compound & symmetry & system & lab value & method & remark & maximum zone-center phonon frequency (no LO-TO splitting) [cm-1] \\
\hline
SC16 GaAs & Pa-3 & +2.25% biaxial strain in the (111) plane, other dimensions held & unstrained GaAs (F-43m): highest zone-centre phonon 269.1 cm⁻¹ (polycrystal, 295 K, micro-Raman) & r²SCAN & doubtful: differences from other cells or methods may come from unequal k-meshes, smearings or other settings; without LO-TO splitting & 249 \\
monoclinic plumbous chloride & P2₁/m, #11 & - & - & vdW-DF2 & without LO-TO splitting & 186 \\